Computed values

With r²SCAN0, we obtain for vanadium oxymonochloride (VOCl) (Pmmn, #59) a cell volume per atom of 17.0 Å³ per atom. Measurements on VOCl (Pmmn) find a volume of 16.44 Å³/atom (diffraction).
Calculations on orthorhombic LuFeO3 with vdW-DF2 yield a cell volume per atom of 11.8 Å³ per atom. As measured, it has a volume of 10.94 Å³/atom (diffraction).
Calculations on rock-salt cerium(III) nitride with r²SCAN+D4 yield a cell volume per atom of 16.2 Å³ per atom. Measurements on it find a volume of 15.73 Å³/atom (diffraction).
Calculations on orthorhombic ZnGeN2 (Pna21) with r²SCAN yield a cell volume per atom of 11.4 Å³ per atom. Experimentally, ZnGeN2 (Pna21) has a volume of 11.40 Å³/atom (diffraction).